Calculated properties

Formula & Symmetry & Theory & Remark & Result & experimental value \\
\hline
Zr2C & Pa-3 & DFT-PBE & - & volume 16 Å³/atom & - \\
Cr$_{2}$FeS$_{4}$ & C2/m & r²SCAN+rVV10 & - & formation energy -0.9 eV/atom & Cr2FeS4 (Fd-3m): formation enthalpy = -0.7231 eV/atom (powder, 298.15 K, solid-state galvanic cell EMF) \\
Nb$_{5}$Dy$_{6}$S$_{16}$ & Cm & DFT-r2SCAN & - & density 6.22 g/cm³; energy above competing phases -15 meV/atom; states at Fermi level 0.08 per eV per atom & - \\
α-BiI & - & HSE06+D3 & - & theoretical band gap 1.1 eV & band gap = 0.17 eV (roughly, a direct gap, at 80 K, by angle-resolved photoemission, on a single crystal) \\
TiKO$_{2}$F perovskite & P4/mmm & r²SCAN+rVV10 & - & volume 12 Å³/atom & - \\
Ca$_{2}$RaCl$_{6}$ & P$\bar{3}$1m & r²SCAN+rVV10 & - & net magnetic moment 0.0 μB/atom & - \\
Mo$_{4}$SiP$_{3}$ & P$\bar{6}$m2 & DFT-r2SCAN & - & density 7.22 g/cm³; energy above competing phases 31 meV/atom; cohesive energy 5.28 eV/atom; states at Fermi level 0.46 per eV per atom & - \\
Zn$_{4}$RbAs$_{3}$ & P4/mmm & DFT-PBE & - & volume 23 Å³/atom & volume = 22.52 Å³/atom (200 K, diffraction) \\
BeHF & C2 & r²SCAN+rVV10 & - & volume 9 Å³/atom & - \\
tetragonal Mn2NiGa & I-4m2 & r²SCAN+rVV10 & - & net magnetic moment 0.2 μB/atom & - \\
ZrBeN$_{2}$ & Cmcm & DFT-r2SCAN & - & density 5.73 g/cm³; energy above competing phases 48 meV/atom; cohesive energy 6.28 eV/atom; states at Fermi level 0.04 per eV per atom & - \\
CdHgAsI & P2$_{1}$2$_{1}$2$_{1}$ & the learned potential PET-MAD, at its own relaxed structure and not DFT's & - & volume in a learned potential, at its own relaxed structure 35.27 Å³ per atom; formation energy in a learned potential, at its own relaxed structures -0.354 eV per atom; energy above rivals in a learned potential, at its own relaxed structures -25 meV per atom & - \\
BeNa$_{4}$N$_{2}$ & R$\bar{3}$m & DFT-HSE06 & - & theoretical band gap 1.3 eV & - \\
AgBS$_{2}$ & I$\bar{4}$2d & r²SCANh & - & theoretical least direct gap 3.12 eV; density 4.72 g/cm³; energy above competing phases 46 meV/atom & - \\
NHCl$_{4}$ & Cm & r²SCAN+D4 & - & density 2.03 g/cm³ & - \\
Cs$_{2}$GeTe$_{3}$ & C2/m & r²SCAN+rVV10 & - & density 4.32 g/cm³; energy above competing phases 58 meV/atom; cohesive energy 2.95 eV/atom & - \\
ZnCo$_{3}$H & Pm$\bar{3}$m & DFT-PBEsol & - & density 8.83 g/cm³; states at Fermi level 1.35 per eV per atom & - \\
OsMn$_{2}$Na$_{3}$O$_{6}$ & C2/m & r²SCAN+U & - & theoretical band gap 0.8 eV & - \\
Ru$_{2}$MgNd$_{3}$ & P4/mmm & DFT-PBE & 4f moments left out & net magnetic moment 0.0 μB/atom & - \\
Hg2ScAlF6 & Fm-3m & DFT-r2SCAN & - & electronic permittivity by r2SCAN 5.24 & - \\
Fe$_{4}$CdCuO$_{8}$ & Cm & DFT-r2SCAN & - & theoretical least direct gap 0.61 eV & - \\
LaHfSbO6 & P312 & DFT-HSE06 & - & theoretical least direct gap 5.30 eV; density 6.86 g/cm³; energy above competing phases 31 meV/atom & - \\
BiRbF$_{4}$ & P4/mmm & DFT-r2SCAN & - & bulk modulus 62 GPa & - \\
Sc2BPS6 & P-3 & r²SCAN+rVV10 & - & net magnetic moment 0.0 μB/atom & - \\